Simulation summary

Cd6S2Se3Te [Cm], +1.6% biaxial strain parallel to (001) | HSE | computed minimum direct band gap 1.272 eV | strain energy E_s 2.839 meV atom⁻¹ | half-trace of the in-plane stress tensor (compression negative) 0.984 GPa
HfTi2VO8 [C222], -0.8% biaxial strain parallel to (100) | r²SCAN | lattice constant a 5.474 Å | b-axis length 9.622 Å | unit-cell parameter c 5.384 Å | density ρ 5.306 g/cm3 | mean nearest-neighbour (NN) spacing 1.944 Å | minimum first-shell coordination distance d_min of V 1.914 Å
Pb3Si3N8 [P-6], -0.8% biaxial strain parallel to (0001) | PET-MAD-S 1.6 (machine-learned potential) | average volume per atom 14 Å3/atom
Li2MgCdP2 [P-4m2] | GGA-PBEsol | Debye characteristic temperature from elastic data 446.5 K
Y5TiZn6 [Immm] | HSE | computed band gap 0.0 eV
ZrMn3Pd12 [P4/mmm] | PBEsol+DMFT | largest local d moment surviving at long times in the paramagnet 4.160 μ_B | largest instantaneous d-shell magnetic moment 4.234 μ_B
GeBiSbS4, 2D sheet | HSE06@PBE | computed minimum direct band gap 1.181 eV
Mn5FePt2Ni8 [P-1], -3% biaxial strain parallel to (001) | GGA-PBEsol (remark: doubtful) | largest Ni–ligand distance in the first coordination shell 2.726 Å | strain along the (001) plane normal 1.496 %
Mn2Pt [P-3m1], at 20 GPa | BEEF-vdW | net spin moment 2.0 μ_B/atom
Os2PO5 [I41/amd], -3% strain along [001], no Poisson relaxation | TASK | computed band gap 0.0 eV
TiFe2Ga [Fm-3m], +1.5% biaxial strain in the (001) plane | AM05 | computed band gap 0.0 eV
CaLiSeF [P4/nmm] | r2SCAN-L | computed band gap 3.5 eV
BeCu2GeS4 [Ama2] | HSE | computed band gap 1.7 eV
Mg3InN3 [P63/mmc] | PET-OMat-S (machine-learned potential) | K_0 86 GPa
RbZnP [P-6m2] | GGA-PBEsol | conduction-band effective mass 0.14 m_0
C6H12N2PdS4 [P-1], -1% biaxial strain parallel to (100) | HSE06+D3 | lattice constant a 6.519 Å | b-axis length 6.961 Å | unit-cell parameter c 7.525 Å | density ρ 2.026 g/cm3 | mean nearest-neighbour (NN) spacing 1.274 Å | minimum first-shell coordination distance d_min of Pd 2.310 Å; vs experiment: C6H12N2PdS4 (P-1): a = 6.482, b = 7.034, c = 7.68 Å (295 K, X-ray diffraction, on the paper's own axes)